Simulation summary

formula; symmetry; system; experiment; method; remark; result
Pt3MoSe6Te2; Pmm2; -; -; DFT (LDA); -; density of states within about 0.4 eV of the Fermi level 0.603 states/eV per atom
Nb7Ge; Pm-3; -; -; DFT-PBEsol; -; "Poisson's ratio (Hill average) 0.329; longitudinal speed of sound in a polycrystal 5.667 km/s; transverse speed of sound in a polycrystal 2.863 km/s; elastic Debye temperature 369.7 K"
SrAl2O4; P21; -1% biaxial strain in the (100) plane; -; DFT-PBEsol; -; "energy relative to the unstrained cell 1.195 meV/atom; mean in-plane stress, positive in tension -1.223 GPa"
Mn₂Ni₉Sb; No. 123; -; -; SevenNet-0 (machine-learned potential); without LO-TO splitting; top optical phonon 243 cm-1
silver metavanadate; No. 12; -; AgVO3 (C2/c): volume = 14.08 Å³/atom (diffraction); DFT-r2SCAN; -; volume 14.3 Å³/atom
Pt₂NiSi₃; No. 160; -; -; DFT-HSE06; -; theoretical band gap 0.00 eV
La₂Pd₄GaAl₃; No. 115; under uniaxial strain of -1.2% in the [001] direction; -; r2SCAN+SOC; -; volume 19.7 Å³/atom
Co₃PtAl₄; No. 47; -; -; SevenNet-0 (machine-learned potential); doubtful: it relaxed to a cell whose proportions differ from the given one's by over 8%; "shear modulus (Hill average) 50.12 GPa; Young's modulus (Hill average) 137.4 GPa; Poisson's ratio (Hill average) 0.371; longitudinal speed of sound in a polycrystal 5.517 km/s; transverse speed of sound in a polycrystal 2.500 km/s; elastic Debye temperature 362.4 K"
Ga₄BPAs₄; No. 44; under biaxial strain of +1% in the (100) plane; -; PBE0; -; theoretical band gap 1.66 eV
La2PtAs2; P63/mmc; -; -; DFT-PBEsol; -; volume 24.6 Å³/atom
monoclinic tetrathiafulvalene (C₆H₄S₄); -; P = 1 GPa; -; HSE06+D3(BJ); -; theoretical band gap 2.04 eV
RbMnGeO₄; No. 33; -; -; DFT-r2SCAN; -; net moment 0.00 μB/atom